Computed values

GaAlAsSb (Pmm2), (010) surface, 18.8 Å film by DFT-PBEsol => surface formation energy 0.64 J m-2
intermetallic Nb2RhAl3 (P63/mmc), (10-10) facet, 4.5 Å film by HSE12 => density of states N(E) averaged over approximately E_F ± 0.2 eV 0.632 states/eV per atom
intermetallic AuAg5 (P4/mmm), (1 1 0) facet, 4.1 Å film by r2SCAN+SOC (remark: doubtful) => work function 4.54 eV
intermetallic WPd5Cu4 (P4/mmm), (1 0 1) facet, 11.0 Å film by r2SCAN+SOC => density of states N(E) averaged over approximately E_F ± 0.2 eV 0.594 states/eV per atom
Ge4N4SO (Cm) by optB88-vdW => hole eff. mass (directional harmonic avg.) 2.078 mₑ
intermetallic FeCo6Ni2 (C2/m) by DFT-r2SCAN => ΔH_f -0.03 eV atom⁻¹
TiCoAl (P63/mmc), (10-10) surface, 7.2 Å film by DFT-r2SCAN => mean NN distance 2.303 Å, slab thickness between the outermost nuclei 5.927 Å, smallest interatomic separation 2.111 Å
HgAg2GeSTe3 (Cm) by DFT (LDA) => theoretical energy of the lowest unoccupied state relative to the highest occupied state 0.030 eV
Rb2Cs2OBr2 (I4/mmm), substitutional Cl impurity at the O site (ClO), 1 in 5 by SevenNet-0 (machine-learned potential) => energy of substitution -1.69 eV
Ir3CoSi2 (iridium cobalt silicide) (Pmc21), neutral Co-on-Ir antisite (CoIr) (next to 8 Ir and 5 Si), 24-atom cell, from the pure elements by DFT-PBEsol => formation enthalpy -0.03 eV
Zr2FeIn, (110) film, about 9 Å thick (on the ordered crystal's own axes), with Sn for the outermost In by DFT-r2SCAN => work function 3.86 eV
intermetallic CaZnPb (P63mc), (10-10) facet, 12.2 Å film by DFT-r2SCAN => surface formation energy 1.05 J m-2
BaZrWN4 (barium zirconium tungsten nitride) (P21/m) by DD-RSH-CAM => theoretical largest E_g near the Fermi energy 3.305 eV, theoretical energy of the lowest unoccupied state relative to the highest occupied state 3.305 eV
ordered W0.5Mo0.5Ge (P-6m2), (11-20) facet, 7.9 Å film by DFT-PBEsol => surface formation energy 2.36 J m-2
SnSSe (C2/c), sheet, 2 layers by HSE06+D3 => electron affinity (EA) 5.00 eV
TiAgCu4 (F-43m), neutral Ti vacancy, 24-atom cell by DFT-PBEsol => density of states N(E) averaged over approximately E_F ± 0.4 eV 0.608 states/eV per atom
BaZrPd2Sb2 (P-3m1), (11-20) surface, 9.1 Å film by DFT-HSE06 => theoretical energy band gap 0.23 eV
RuBaO4F (C2/m) by PBEsol+DMFT => maximum PM-phase persistent d-shell moment 0.553 Bohr magnetons, maximum short-time (τ = 0) d-shell moment 1.721 Bohr magnetons
ordered Ba1.5Sr0.5SnO4 (Cm) by DFT-r2SCAN => ΔH_f -2.65 eV atom⁻¹
intermetallic UAuSn (P63/mmc) by DFT-PBEsol => density of states N(E) averaged over approximately E_F ± 0.2 eV 1.364 states/eV per atom, DOS spin polarization near E_F 39.81 %, maximum spin magnetic moment on a single atom 2.248 Bohr magnetons [experiment: UAuSn (alloy, P63/mmc): ordered moment = 1.1 μB (for U, neutron powder diffraction)]
TaNi (P4/mmm), neutral B interstitial, 32-atom cell by DFT-PBEsol => density of states N(E) averaged over approximately E_F ± 0.4 eV 0.869 states/eV per atom
Au4Ag3Cd2 (C2/m) by DFT-HSE06 (remark: doubtful) => density of states N(E) averaged over approximately E_F ± 0.4 eV 0.214 states/eV per atom
intermetallic Ag3AuGa3 (Amm2) by DFT-PBEsol (remark: doubtful: the cell and its end members may not have kept one structure) => ΔE_mix vs. I4mm Ag4Ga3 and I4mm Au4Ga3 -21.14 meV per atom
intermetallic CoAg3Zn4 (P4/mmm) by MACE-MPA-0 (machine-learned potential) => G_VRH 30.44 GPa, E_VRH 82.16 GPa, elastic stiffness c11 120.4 GPa, elastic stiffness c12 67.59 GPa, elastic stiffness c13 84.65 GPa, elastic stiffness c33 105.1 GPa
ordered Sn0.1875Ge0.4375Si0.375 (Cm), substitutional Ga impurity at the Ge site (GaGe) (site 2 of 7), 1 in 14 by HISS => density of states N(E) averaged over approximately E_F ± 0.4 eV 0.077 states/eV per atom
Ga2BP3 (P3m1), neutral Ga vacancy (VGa) (site 4 of 4), 48-atom cell by MS1 (remark: doubtful: the moment doesn't fit the electron count, so bands are partly filled on this k-mesh) => total spin moment m_s of the cell 1.151 Bohr magnetons, maximum spin magnetic moment on a single atom 0.348 Bohr magnetons
Au4InSnSb2 (gold indium tin antimonide) (I4/mmm), (1 0 0) facet, 11.3 Å film by DFT-PBEsol => theoretical energy band gap 0.00 eV
ZrRb2Cl4Br2 (C2/m), (0 1 0) facet, 3.6 Å film by DFT (LDA) => electron affinity (EA) 3.70 eV
Mg2SiO4 (P-3m1), Cu substituting for Si, 1 in 6 by DFT-HSE06 => theoretical largest E_g near the Fermi energy 3.989 eV, theoretical energy of the lowest unoccupied state relative to the highest occupied state 2.181 eV, total spin moment m_s of the cell 3 Bohr magnetons, maximum spin magnetic moment on a single atom 1.045 Bohr magnetons [experiment: undoped Mg2SiO4 (forsterite, Pnma): band gap = 8.7 eV (300 K, normal-incidence specular reflectance)]
intermetallic Ti5Ru4Rh (P4/mmm), (1 0 1) facet, 12.0 Å film by DFT-r2SCAN => surface formation energy 2.94 J m-2
KLiTlSb (potassium lithium thallium antimonide) (R3m), (11-20) facet, 7.1 Å film by DFT (LDA) => ionization potential (IP) 3.67 eV
Zr2W2C3 (R-3m), (11-20) surface, 4.7 Å film by DFT-HSE06 (remark: doubtful: it includes the strain energy of another functional's geometry) => surface formation energy 3.29 J m-2